PBEsol gives the Al-Ni-Ag compound Al4Ni3Ag (P-4m2) a volume of 13 Å³ per atom.
WC predicts that scheelite-type barium tungstate (remark: doubtful: it includes the strain energy of another functional's geometry) has a formation energy of -2.8 eV per atom. As measured, it has a formation enthalpy of -407.7 kcal/mol (298 K).
PET-OMAD-S (machine-learned potential) predicts that the Ag-In-Sn-Bi compound Ag3InSnBi (R3) has a formation energy of 0.0 eV per atom.
r2SCAN predicts that the Y-Co-Ga compound YCoGa5 (P4/mmm) ((001)-plane biaxial strain: +0.75%) has a lattice constant a of 4.215 Å, a lattice constant c of 6.729 Å, a density of 6.897 g/cm³, a mean distance to the nearest neighbour of 2.606 Å, a shortest distance from Y to its first shell of neighbours of 2.974 Å and a longest distance from Y to its first shell of neighbours of 2.980 Å. When unstrained YCoGa5 (HoCoGa5-type tetragonal, P4/mmm) is measured, a = 4.213, c = 6.793 Å (single crystal, 296 K, single-crystal X-ray diffraction).
HSE06 gives the platinum indium tin oxide PtIn2SnO6 (R3) a volume of 13 Å³ per atom.
LDA predicts that the beryllium lead nitride BePbN2 (I-42d) has a formation energy of -0.2 eV per atom.
OFR2 gives HfTiAsB (P63mc) (lattice parameters set to HfTiAsP values) a theoretical band gap of 0.0 eV.
PBEsol gives the hafnium zirconium oxide Hf3ZrO8 (I-42m) (remark: doubtful) a hole mass (harmonic mean over directions) of 1.357 m_e.
PET-MAD-S 1.6 (machine-learned potential) gives Sn4SSe2Te (R3m) a bulk modulus of 29 GPa.
SCAN gives MgNi2Al (P4/mmm) a formation energy of -0.5 eV per atom.
rev-vdW-DF2 predicts that CdSn2O2Br2 (C2/m) has a formation energy of -1.3 eV per atom.
SevenNet-l3i5 (machine-learned potential) gives Sc2GeSe (Fmmm) a volume of 21 Å³ per atom.
MACE-MPA-0 (machine-learned potential) gives the Fe-Pt-Ni compound Fe3Pt2Ni5 (P3m1) a formation energy of 0.0 eV per atom.
PET-OMAD-S (machine-learned potential) gives La5Ag4Si (P4/mmm) a volume of 26 Å³ per atom.
r2SCAN gives TlSe-type InGaSe2 (initialized in the P4/ncc phase) a formation energy of -0.6 eV per atom.
MACE-MPA-0 (machine-learned potential) gives the Co-Cu-Pd-Ni compound Co3Cu2Pd2Ni (P-4m2) a lowest optical phonon at the zone centre (negative if imaginary) of 93.99 cm⁻¹.
LDA predicts that Fe4PdPtB4 (P4/m) (spins alternating (001) planes) has a theoretical band gap of 0.0 eV.
HSE06 predicts that the copper palladium selenide CuPd4Se (C2/m) (remark: doubtful: it includes the strain energy of another functional's geometry) has a formation energy of -0.2 eV per atom.
PBEsol predicts that gallium(III) telluride (Imm2) has a shear modulus (Hill average) of 17.66 GPa, a Young's modulus (Hill average) of 43.72 GPa, a Poisson's ratio (Hill average) of 0.238, a longitudinal speed of sound in a polycrystal of 3.010 km/s, a transverse speed of sound in a polycrystal of 1.766 km/s and an elastic Debye temperature of 186.3 K. In experiments on Ga2Te3 (zinc-blende, F-43m), the Debye temperature is 245 K (polycrystal, from elastic constants, sound velocities).
r2SCAN predicts that Sr2YScAg4Zn4 (C2/m) has a shortest distance from Ag to its first shell of neighbours of 2.588 Å and a longest distance from Ag to its first shell of neighbours of 3.065 Å.
LDA gives the indium zirconium nitride InZrN2 (Imma) (remark: doubtful: it includes the strain energy of another functional's geometry) an energy relative to the P4/mmm order of 16.20 meV/atom.
HSE12 gives Hg4Se3S (Pm) a theoretical band gap of 2.1 eV.
PBEsol gives the beryllium zinc selenide BeZnSe2 (Cm) (remark: doubtful: it relaxed to a cell whose proportions differ from the given one's by over 8%) a theoretical band gap of 2.2 eV.
LDA predicts that the Ti-Ta-Nb compound TiTaNb (P3m1) (remark: doubtful: it includes the strain energy of another functional's geometry) has a formation energy of 0.0 eV per atom.